Formula & Space group & experiment & Theory & Cell volume per atom [A^3/atom] \\
\hline
Nd$_{2}$CuO$_{4}$ & Fmmm & Nd2CuO4 (I4/mmm): volume 13.57 Å³/atom (293 K, diffraction) & MACE-MPA-0 (machine-learned potential) & 13.1 \\